At the r²SCAN+rVV10 level, Na₄In₂H (Cmmm) shows a calculated density of 3.27 g cm⁻³, a decomposition energy (negative if stable) of 44 meV/atom, a crystal binding energy relative to isolated atoms of 1.92 eV/atom and an electronic density of states at the Fermi level N(EF) of 0.22 per eV per atom.
At the r2SCAN meta-GGA level, Bi₂Sb₄Te₃ (P3̄m1) (NSP calculation) shows a calculated density of 6.95 g cm⁻³, a crystal binding energy relative to isolated atoms of 2.53 eV/atom and an electronic density of states at the Fermi level N(EF) of 0.049 per eV per atom.
According to PBEsol, with HSE06's band energies, Cs₂KSb (F4̄3m) (carriers: electrons) has an electron mobility along the highest-mobility axis (full matrix elements) of 180 cm2/V·s, an n-type weighted mobility μn(md*/m0)^(3/2) of 14 cm2/V·s, an electron transport relaxation time τe of 20 fs, an n-type Seebeck coefficient magnitude predicted by that model for 10¹⁸ carriers/cm³ of 290 μV/K, an acoustic phonon contribution to electron resistivity (to the nearest 5%) of 5 % and a HSE06 electron DOS effective mass of 0.18 m_0.
According to r²SCAN+rVV10, AcReN₃ (Pm3̄m) has a formation energy from the elements of -1.0 eV/atom.
At the r²SCAN+rVV10 level, Hg₂AuSbF₆ (P3̄1m) shows a smallest eigenvalue of the plasma frequency tensor of 0.09 eV, a solar-weighted absorptance of a planar surface of 40 %, a plasmonic quality factor −ε1/ε2 at 633 nm of 6.92 and a reflectivity R(λ = 633 nm) of 65 %.
At the r²SCAN+D4 level, Ta₂BSe₂ (R3̄m) shows a ρ0λ along the worst transport axis of 128.8 10⁻¹⁶ Ω m² and an in-plane averaged ωp of 4.73 eV.
At the r²SCAN+rVV10 level, TlI2 (P-1) shows a calculated band-gap energy of 1.1 eV.
At the r2SCAN meta-GGA level, SrAgSb (P6₃/mmc) shows a cell volume per atom of 29 Å3/atom. Measurements on it find a volume of 27.93 Å³/atom (diffraction).
According to r2SCAN meta-GGA, Pd₂CuIn (I4/mmm) has a r2SCAN resistivity of a square wire of width 8 nm at 300 K of 12.8 μΩ cm.
According to r2SCAN meta-GGA, NaBeP (P6₃/mmc) has an electronic contribution to the dielectric constant from r2SCAN of 6.55.
According to rev-vdW-DF2, orthorhombic indium(II) sulfide has a calculated density of 5.15 g cm⁻³ and a decomposition energy (negative if stable) of -19 meV/atom. In experiments on it, the density is 5.18 g/cm³.
According to r2SCAN meta-GGA, NaCa₂Cu₃Sb₃ (Pnma) has a calculated density of 5.58 g cm⁻³, a decomposition energy (negative if stable) of 32 meV/atom, a crystal binding energy relative to isolated atoms of 3.33 eV/atom and an electronic density of states at the Fermi level N(EF) of 0.31 per eV per atom.
At the r2SCAN meta-GGA level, CaIrSb (Pnma) shows a calculated density of 9.07 g cm⁻³, a decomposition energy (negative if stable) of 20 meV/atom, a crystal binding energy relative to isolated atoms of 4.68 eV/atom and an electronic density of states at the Fermi level N(EF) of 0.47 per eV per atom.
At the r2SCAN meta-GGA level, CaIn₇Sn (Cm) shows a T_vis (daylight, 10 nm thick film) of 16 %, a reflectivity difference ΔR between polarisations at λ = 633 nm of 3 points, a mean imaginary relative permittivity ε″ due to interband transitions in the 800–2500 nm range of 90.2, an average 700–1350 nm optical absorption per particle volume for a small spherical nanoparticle in water of 1.7 μm² per μm³ and an average 400–700 nm optical absorption per particle volume for a small spherical nanoparticle in water of 7.5 μm² per μm³.
According to HSE06 hybrid DFT, LiY2AgS4 (P2/m) has a calculated band-gap energy of 2.7 eV.
At the r2SCAN meta-GGA level, BaPt₂P₄ (I4/mmm) shows a magnetic moment per atom of 0.0 μB per atom.
At the r²SCAN, from the optical spectrum level, ordered Sr₃Mg₀.₅Cd₀.₅ (P4/mmm) (wavelength: 633, thickness: 10) shows a plasma frequency of the Drude term of 3.28 eV.
According to r2SCAN meta-GGA, ThUBe₂₆ (F432) has a cell volume per atom of 10 Å3/atom.
According to r2SCAN meta-GGA, NaLi₄ReO₆ (C2) has a cell volume per atom of 9 Å3/atom.
According to r²SCAN+rVV10, Mg₃TaON₃ (Cm) has a calculated density of 6.43 g cm⁻³, a decomposition energy (negative if stable) of 49 meV/atom and a crystal binding energy relative to isolated atoms of 5.62 eV/atom.
At the r²SCAN+rVV10 level, RuBi₄Br₂ (C2/m) (remark: or more) shows an effective hole mass mh* along the direction of largest mass of 50 m_0.
According to r2SCAN meta-GGA, LiPd₂Al₄ (R3̄m) has a formation energy from the elements of -0.7 eV/atom.
At the HSE06+D3 level, MgCuAs (Pnma) shows a calculated smallest direct band-gap energy Eg,dir of 0.94 eV, a calculated density of 5.85 g cm⁻³ and a decomposition energy (negative if stable) of -80 meV/atom.
At the DFT (PBEsol) level, LiBiSe₂ (R3̄m) shows a low-frequency dielectric constant of 71.